MgSnZnSe3 in P3m1
functional: MS2
density of states within about 0.2 eV of the Fermi energy: 0.039 states/eV per atom

FeNi in P4/mmm, same cell size and shape as FePt
functional: DFT-PBEsol
density of states within about 0.2 eV of the Fermi energy: 0.872 states/eV per atom
average band velocity magnitude at EF: 3.890 10⁵ m/s
DOS spin polarization near EF: -61.22 %
maximum local spin moment: 2.873 μ_B
magnetocrystalline anisotropy energy E_MCA (positive favors an easy axis): 0.037 meV per atom
MAE per unit volume (positive for easy-axis anisotropy): 0.440 MJ/m³
expt.: unstrained FeNi (L1_0, P4/mmm): magnetic anisotropy constant 1.3 MJ/m³ (uniaxial Ku, partially ordered, order parameter 0.4); unstrained FeNi (alloy, Fm-3m): ordered moment 2.6 μB (for Fe, neutron diffuse scattering)

La3Mg4Lu in P4/mmm, biaxial ε∥ = +1.5%, (001) plane
functional: hybrid DFT (HSE06)
density of states within about 0.2 eV of the Fermi energy: 0.981 states/eV per atom
strain-induced change in total energy: 1.956 meV per atom
average of the two in-plane principal stresses (tension taken as positive): 0.589 GPa

Sc4PSeS2 in P2/m
functional: DFT (r2SCAN)
density of states within about 0.2 eV of the Fermi energy: 0.434 states/eV per atom